{"formula": "MgHf(BO3)2", "sg": "R-3", "xc": "r2SCAN", "mean atomic volume [Å³ per atom]": 9.8}
{"formula": "Mg2V2O7 (magnesium pyrovanadate)", "sg": "C2/m", "xc": "r2SCAN", "bulk modulus [GPa]": 114}
{"formula": "Ni(NO3)2 (nickel dinitrate)", "sg": "I41/a", "case": "(110) face", "xc": "r2SCAN+U+rVV10", "γ_surf [J/m²]": 0.40}
{"formula": "ordered In0.2Al0.8N", "sg": "Cmc21", "xc": "evGW0 from r2SCAN", "minimum direct band gap (evGW0) [eV]": 4.87, "measured": "In0.2Al0.8N (alloy, P63mc): band gap 4.44 eV (film, in the basal plane, 300 K, spectroscopic ellipsometry)"}